Formula & Space group & System & Method & Remark & Result & lab value \\
\hline
CuSnIrS$_4$ & Imma & - & r2SCAN + spin-orbit coupling & The undoped crystal's own electrons and holes change the coefficient by 10 μV/K or more up to 10¹⁹ per cm³ at 900 K, and the second set's often at heavier doping and lower temperature too. Those values hang on the gap, and on giving electrons and holes the same relaxation time. r2SCAN usually makes a gap too narrow. HSE06 gives these bands a gap of 1.54 eV & n$_i$(600 K) 9.8e+15 cm^-3; n$_i$(900 K) 4.5e+17 cm^-3 & - \\
Sr$_2$AlO$_3$F & P4/nmm & at 300 K & r2SCAN & - & phonon frequency below which 50% of the heat is carried 85 cm-1; phonon frequency below which 90% of the heat is carried 453 cm-1 & - \\
SnTa$_3$S$_6$ & P6$_3$/mcm & - & r2SCAN & - & theoretical band gap with SOC 0.00 eV & - \\
α-eucryptite (LiAlSiO4) & R3 & - & r2SCAN & - & refractive index n$_⊥$ for polarisation normal to c 1.572; n$_c$ 1.584 & refractive index = 1.572 (for visible light polarised in the basal plane), refractive index = 1.586 (for visible light polarised along c) \\